1. beta-nickel(III) oxyhydroxide: r²SCAN+rVV10 E_f -1.09 eV per atom; vs expt.: NiO(OH) (phase not stated): formation enthalpy -391.2 kJ/mol, or -1.014 eV/atom (298 K)
2. Cu2GaAlSe4 in I-4, tetragonal: HSE calculated direct band gap 1.78 eV
3. Cs2AuInF6 in Fm-3m, cubic: r²SCAN volumetric mass density 6.04 g/cm^3, energy above the lowest-energy combination of other phases 137 meV atom⁻¹, cohesion energy 3.68 eV per atom
4. L12 NbRu3 in Pm-3m, cubic: r²SCAN modulus of rigidity 134 GPa, tensile modulus 349 GPa
5. heptasulfur monoxide in Cc, monoclinic: r²SCAN+D4 volumetric mass density 2.03 g/cm^3, energy above the lowest-energy combination of other phases 81 meV atom⁻¹
6. TaWB3 in Cmcm, orthorhombic: GGA-PBE volumetric mass density 13.56 g/cm^3, energy above the lowest-energy combination of other phases 0 meV atom⁻¹, cohesion energy 7.61 eV per atom, DOS(EF) 0.29 per eV per atom
7. Nb2SiTe4 in P21/c: HSE calculated direct band gap 0.67 eV
8. GdPd2O4 in I41/a, tetragonal: r²SCAN (remark: the magnetic order is undecided) largest atomic magnetic moment 6.88 Bohr magnetons, μ_0M_s 0.00 T, magnitude of the spin polarisation of the Fermi-level density of states 0.0 %, energy of the lowest non-ferromagnetic order relative to the ferromagnetic state -1 meV per magnetic atom
9. ZrPtGe in F-43m, cubic: GGA-PBE volume 19.9 A^3/atom; vs expt.: ZrPtGe (Pnma): volume 16.91 Å³/atom (295 K, diffraction)
10. AgAsSeS in Cc, monoclinic: r²SCAN E_f -0.14 eV per atom
11. Nb3Te in Pm-3n, cubic: r²SCAN magnetization M 0.00 Bohr magnetons per atom
12. SrFeO2F in Ima2, orthorhombic: r²SCAN volumetric mass density 5.20 g/cm^3, energy above the lowest-energy combination of other phases 74 meV atom⁻¹, cohesion energy 5.32 eV per atom
13. V3O5(OH) in Cm: r²SCAN+U+rVV10 energy of the lowest non-ferromagnetic order relative to the ferromagnetic state 4 meV per magnetic atom
14. caesium hydrogen sulfate in P1, triclinic: the Bethe-Salpeter equation (on r²SCAN's bands) BSE binding energy of the lowest singlet exciton 1.585 eV, E(first bright exciton) − E(S1) 676 meV, total oscillator strength of the lowest bright exciton 0.14 per nm³, oscillator strength of the first bright exciton along its strongest polarization direction 0.4 per nm³, ΔEST 381.8 meV
15. KLu2AuO4 in P-3m1, trigonal: r²SCAN volume 15.4 A^3/atom
16. LiGdS2 in R-3m, rhombohedral: r²SCAN volumetric mass density 4.53 g/cm^3, energy above the lowest-energy combination of other phases -32 meV atom⁻¹, cohesion energy 4.95 eV per atom